{"compound": "Sr2PtAuN", "space_group": "P4/mmm, tetragonal", "method": "r2SCAN", "bulk modulus [GPa]": 74}
{"compound": "La5AlS4", "space_group": "I4/m, tetragonal", "method": "r2SCAN+rVV10", "bulk modulus [GPa]": 73}
{"compound": "filled β-Mn-type Mo3Ni2N", "method": "r2SCAN", "bulk modulus [GPa]": 295, "observed": "bulk modulus = 330 GPa (powder, X-ray diffraction in a diamond anvil cell)"}
{"compound": "BaAgZn2Ga", "space_group": "Imm2, orthorhombic", "method": "r2SCAN", "bulk modulus [GPa]": 52}
{"compound": "Ca2YBiO6", "space_group": "R-3, rhombohedral", "method": "r2SCAN", "bulk modulus [GPa]": 124}
{"compound": "ZrF4", "space_group": "P42/m, tetragonal", "method": "r2SCAN", "bulk modulus [GPa]": 106}
{"compound": "Y2AuSi", "space_group": "Amm2, orthorhombic", "method": "r2SCAN", "bulk modulus [GPa]": 89}
{"compound": "PrNiIn4", "space_group": "Cmcm", "method": "r2SCAN", "bulk modulus [GPa]": 74}
{"compound": "Ba2Gd2Co4O11", "space_group": "P2/m, monoclinic", "method": "r2SCAN+U", "bulk modulus [GPa]": 148}
{"compound": "Sc4Zr3O12", "space_group": "P1, triclinic", "method": "r2SCAN", "bulk modulus [GPa]": 193}
{"compound": "La8Zn2Sn", "space_group": "C2/m, monoclinic", "method": "r2SCAN", "bulk modulus [GPa]": 38}
{"compound": "K9Y3Si12O32F2", "space_group": "P-1, triclinic", "method": "r2SCAN", "bulk modulus [GPa]": 59}
{"compound": "Pd2In", "space_group": "Pnma, orthorhombic", "method": "r2SCAN", "bulk modulus [GPa]": 146}
{"compound": "C5H4NO3PSn", "space_group": "P21/c, monoclinic", "method": "r2SCAN+rVV10", "bulk modulus [GPa]": 6}
{"compound": "CaAu4Zn2", "space_group": "I4/mmm, tetragonal", "method": "r2SCAN", "bulk modulus [GPa]": 106}
{"compound": "TiNb2Te6", "space_group": "C2/m, monoclinic", "method": "r2SCAN+rVV10", "bulk modulus [GPa]": 29}